DFT results

[optB88-vdW] CaFCl (P4/nmm), -1.5% biaxial strain in the (001) plane (remark: doubtful): hole effective mass m_h* harmonically averaged over directions = 5.774 m_0
[GW (G₀W₀@PBE)] HfO2 (P42/nmc): calculated E_g^dir = 6.278 eV [experimental value: HfO2 (monoclinic, P21/c): smallest direct gap 5.61 eV (powder, 300 K, diffuse reflectance)]
[PET-OMat-S (machine-learned potential)] Ga2In2P3Sb (Amm2): volume per atom = 25.8 Å^3/atom
[PBE] AgAuCe4Cu2 (Pmmm): a-axis lattice constant = 4.224 angstrom, lattice constant b = 6.449 angstrom, c lattice constant = 6.507 angstrom, mass per unit volume = 9.297 g/cm^3, mean NN distance = 2.965 angstrom
[PET-OMAD-S (machine-learned potential)] GaN4Y3 (P3m1): volume per atom = 15.8 Å^3/atom
[PBE] InAl5P6 (Cm), -2% uniaxial strain along [010]: maximum first-shell bond length around indium = 2.550 angstrom
[HSE06@PBE] AlGa2Sb3 (I-4m2), +1.5% shear strain between [110] and [001]: calculated band gap = 0.67 eV
[SevenNet-0 (machine-learned potential)] AlGa2N3 (P3m1), +0.8% uniaxial strain along [0001]: E_strained − E_unstrained = 0.741 meV/atom, stress along the uniaxial loading direction (positive for tension) = 2.612 GPa